Crystal, Space group, Case, Theory, Remark, Result, experiment
TaLaO4, I41/a, -, MACE-MPA-0+D3(BJ) (machine-learned potential), -, formation enthalpy -3.46 eV/atom, -
PdNiCu2, R-3m, "(10-10) surface, 6.0 Å film", GGA-PBEsol, -, work function 4.89 eV, -
Sn3As2S6(10-11) surface, P-3, 13.2 Å thick film, r²SCAN, -, calculated band gap 1.29 eV, -
Hg2Zn2S3Se, Cm, "(010) surface, 4.0 Å film", HSE, -, calculated band gap 3.00 eV, -
Zn4PtLa5(101) surface, P4/mmm, 14.5 Å thick film, optB88-vdW, -, work function 3.23 eV, -
PtMn3Nb2, P63/mmc, "Pd_Pt defect, 1 out of 6", HISS, doubtful: it relaxed to a cell whose proportions differ from the given one's by over 8%, electronic density of states near the Fermi level (within about 0.4 eV) 0.488 states/eV per atom, -
Cu3Ba2Se2O2(100) surface, I4/mmm, 8.0 Å thick film, GGA-PBEsol, -, calculated band gap 0.00 eV, -
4H-Ge, P63/mmc, "Mo_Ge defect (site 2 of 2), 1 out of 32", r²SCAN, -, substitutional energy 2.63 eV, -
ZnRuHf2, P4/mmm, -, HSEsol, -, calculated band gap 0.00 eV, -
orthorhombic NbKO3, -, "Ir_Nb defect, 1 out of 6", r2SCAN+D3(BJ)-ATM, doubtful: it includes the strain energy of another functional's geometry, substitutional energy 8.19 eV, -
BeCu2GeSe3Te, Cm, -, vdW-DF3-opt2, -, calculated band gap 0.00 eV, -
BiCrO3, Pnma, "Sn substituting for Bi, 1 in 8", r2SCAN+rVV10, not the ground state, net magnetic moment of the simulation cell (spin only) 23 Bohr magnetons; max. atomic spin moment ms 2.548 Bohr magnetons, -
LaLi3As2(10-10) surface, P-3m1, 18.7 Å thick film, r²SCAN, -, EA 3.47 eV, -
PdRb2Se2, Immm, -, HSE, -, calculated smallest direct gap 2.456 eV, -
ZrHf2C3(110) surface, I4/mmm, 6.9 Å thick film, GGA-PBEsol, -, electronic density of states near the Fermi level (within about 0.2 eV) 0.188 states/eV per atom, -
Ni3PdGeSi3, R3, -, HSE, -, electronic density of states near the Fermi level (within about 0.4 eV) 0.273 states/eV per atom, -
Al2Pt2Ba(100) surface, P4/nmm, 8.9 Å thick film, HSE, -, calculated band gap 0.00 eV, -
TiCu8, I4/mmm, "Pt substituting for Cu (next to 10 Cu and 2 Ti), 1 in 24", MACE-MPA-0 (machine-learned potential), -, substitutional energy -1.17 eV, -
β-Lu2Si2O7, -, "Ir_Lu defect, 1 out of 6", r²SCAN, -, calculated widest band gap in the vicinity of the Fermi level 2.851 eV; calculated gap between the highest occupied and lowest unoccupied levels 2.851 eV, "undoped Lu2Si2O7 (C2/m): optical gap 7.15 eV (10 K, exciton peak in synchrotron VUV luminescence excitation)"
Sb2S3, P-1, "Br_S defect (site 1 of 6), 1 out of 24", r2SCAN+D3(BJ), -, unit cell dimension a 6.247 Å; b 8.797 Å; length of lattice vector c 10.51 Å; average of the 2 shortest interatomic distances from the doping site 2.996 Å; per-atom volume change ΔV/V0 -0.088 %, -
NbTaSc2Ge2, -, "(001) thin film, roughly 15 Å in thickness, outermost Sc sites occupied by Ti", optB86b-vdW, -, net spin moment 0.10 μB per atom, -
SnPbTi4, Amm2, -, GGA-PBEsol, -, calculated band gap 0.00 eV, -
RuSeTe, P213, "Ru_Te^0 defect, supercell size: 24 atoms", r²SCAN, -, calculated widest band gap in the vicinity of the Fermi level 0.447 eV; calculated gap between the highest occupied and lowest unoccupied levels 0.447 eV, -
NaBa4B3N6, Im-3m, "O substituting for N, 1 in 12", optB86b-vdW, doubtful: it includes the strain energy of another functional's geometry, substitutional energy -1.54 eV, -